Simulation summary

## Heusler TiCu$_2$Al, -0.8% biaxial strain in the (001) plane
PET-OMat-S (machine-learned potential) results
volume per atom: 14 Å^3/atom
measured: unstrained TiCu2Al (Fm-3m): volume = 13.66 Å³/atom (diffraction)

## Ni3Sn2Pb (R32)
PET-OMat-S (machine-learned potential) results
volume per atom: 18 Å^3/atom

## YHfB$_4$ (Immm)
SevenNet-0 (machine-learned potential) results
volume per atom: 11 Å^3/atom

## In5As4Sb (I-4m2), +1.6% uniaxial strain along [001]
GFN1-xTB (tight binding) results
volume per atom: 29 Å^3/atom

## Ti$_3$NiPd$_2$Ge$_3$ (Amm2), +1.5% uniaxial strain along [100]
DFT-HSE06 results
volume per atom: 15 Å^3/atom

## In$_2$GaAl$_3$P$_6$ (P31m)
DFT-r2SCAN results
volume per atom: 22 Å^3/atom

## Ag$_2$CuAsSe$_4$ (I-4)
PET-MAD-S 1.6 (machine-learned potential) results
volume per atom: 24 Å^3/atom

## Mg$_2$Cd$_3$Te$_5$ (R-3m)
SevenNet-l3i5 (machine-learned potential) results
volume per atom: 28 Å^3/atom

## TaNb2Au6Al3 (Cmmm)
SOGGA results
volume per atom: 16 Å^3/atom

## K2ThBr6 (P-31m), +2% uniaxial strain along [11-20]
rev-vdW-DF2 results
volume per atom: 40 Å^3/atom

## Hf$_2$NbTe$_2$ (I4/mmm)
DFT (LDA) results
volume per atom: 23 Å^3/atom

## K$_2$AgF$_3$ (Immm)
DFT-PBEsol results
volume per atom: 17 Å^3/atom

## SrBi$_2$O$_4$ (C2/m)
rVV10 results
volume per atom: 18 Å^3/atom

## Y$_3$ZnCu$_2$ (P4/mmm)
DFT-HSE06 results
volume per atom: 22 Å^3/atom

## Mo$_2$SiGe (P2/m)
DFT-HSE06 results
volume per atom: 15 Å^3/atom

## NiCN$_2$ (P-6m2)
PET-OMat-S (machine-learned potential) results
volume per atom: 10 Å^3/atom
measured: NiCN2 (P63/mmc): volume = 9.98 Å³/atom (293 K, diffraction)